Compound  Space group  System  Functional  Remark  Result  experiment
GaScMgO4  R3m  -  MACE-MPA-0+D3(BJ) (machine-learned potential)  -  enthalpy of formation -2.91 eV per atom  -
PbClBr  P4/nmm  -  DFT-LDA  -  atomic volume 28.6 Å³/atom  -
rock-salt LiH  -  +1.6% strain applied along the [111] axis  PBEsol+D3(BJ)  -  atomic volume 7.4 Å³/atom  unstrained LiH (Fm-3m): volume = 8.16 Å³/atom (diffraction)
Sr2ScTaO6  C2/m  -  DFT (PBE)  -  bulk modulus B 150 GPa  -
awaruite (FeNi3)  -  under biaxial strain of -1.2% in the (001) plane  CHGNet 0.3.0 (machine-learned potential)  -  energy difference ΔE with respect to the unstrained lattice 1.142 meV/atom; average in-plane stress (tensile positive) -1.359 GPa  -
ordered MoSe0.5Te1.5  Imm2  -  rev-vdW-DF2  -  lattice parameter along the a axis 3.485 Å; lattice parameter b 27.99 Å; c 6.025 Å; mass per unit volume 7.388 g/cm3; average nearest-neighbour interatomic distance 2.673 Å; shortest Te–neighbor distance in the first coordination shell 2.724 Å  -
Pd2Pt2GeSi  Cm  uniaxial [010] strain of +2.4%, laterally clamped  PET-MAD-S 1.6 (machine-learned potential)  doubtful  energy difference ΔE with respect to the unstrained lattice 6.430 meV/atom; σ (uniaxial, tension positive) 5.157 GPa  -
CrZrN2  P4/mmm  (001)-plane biaxial strain: +2.25%, cell clamped out of plane  r2SCAN meta-GGA  -  net magnetization 0.82 μB per atom  -
Ti2SnBaO6  P4/mmm  -  DFT (PBEsol)  doubtful  hole eff. mass (directional harmonic avg.) 0.845 m_e  -
Cs3Bi  Fm-3m  at 2 GPa  DFT-LDA  doubtful  total (electronic + ionic) dielectric constant 16.6  -
HfCaS3  P3m1  -  HSE06 hybrid DFT  -  calculated minimum direct energy gap 2.356 eV  -
Cs2Sc2SO3  R-3m  -  SevenNet-0 (machine-learned potential)  -  lowest zone-center optical phonon frequency (negative if imaginary) -137.8 cm-1  -
ZnCdMg2O4  P4/mmm  under biaxial strain of +1.5% in the (001) plane  DFT-LDA  -  atomic volume 10.5 Å³/atom  -
ordered Zr0.25Ti0.75O2  P-4m2  under biaxial strain of -1.2% in the (110) plane  revPBE  -  calculated minimum direct energy gap 2.244 eV  -
Al6Cu2Co  P-3m1  -  PET-OMat-S (machine-learned potential)  without LO-TO splitting  maximum zone-center phonon frequency (no LO-TO splitting) 316 cm-1  -
Hf2BiKO6  Amm2  under biaxial strain of +1.5% in the (001) plane  DFT (PBE)  -  atomic volume 14.7 Å³/atom  -